With r²SCAN, we obtain for ZnPb4S2Te3 in R3m an E<sub>f</sub> of -0.42 eV atom⁻¹.
Calculations on Sc<sub>5</sub>Al<sub>3</sub>N<sub>8</sub> in P4mm with r²SCAN yield a harmonic mean of the directional hole effective masses of 0.387 m₀.
With HSE06, we obtain for AuNa<sub>2</sub>Ag in I-4m2 (remark: doubtful: the cell and its end members may not have kept one structure) a mixing energy relative to AuAg<sub>3</sub> and AuNa<sub>3</sub> in the I4/mmm structure of -25.57 meV per atom.
In experiments on unstrained HfSi2 (Cmcm), the volume is 16.23 Å³/atom (diffraction). Calculations on C49 HfSi2 in Cmcm (+1.5% biaxial strain in the (010) plane) with PBEsol yield an average volume per atom of 16.1 A^3/atom.